Calculated properties

## magnesium aluminate spinel in #227, +2% axial strain in the [110] direction
DFT-LDA results
atomic volume: 9.4 Å^3/atom
measured: unstrained MgAl2O4 (Fd-3m): volume = 9.45 Å³/atom (diffraction)